Computed values

| compound | space group | case | method | result | measured |
|---|---|---|---|---|---|
| Li<sub>2</sub>RhGa | F-43m, cubic | - | optB88-vdW | average volume per atom 13.4 Å³/atom | volume = 13.72 Å³/atom (diffraction) |
| PbBi<sub>2</sub>Te<sub>3</sub>Se | Pm, monoclinic | - | r²SCAN+rVV10 | computed electronic band gap 0.80 eV | - |
| Pd<sub>2</sub>Sn | Pnma, orthorhombic | substitutional aluminum impurity at the tin site (AlSn), on 1 of 8 sublattice sites | DFT-PBEsol | substitutional energy -0.77 eV | - |
| La<sub>2</sub>OSe<sub>2</sub>(110) surface | Cmc2<sub>1</sub>, orthorhombic | d<sub>slab</sub> = 12.0 Å | HISS | ionization energy 5.72 eV | - |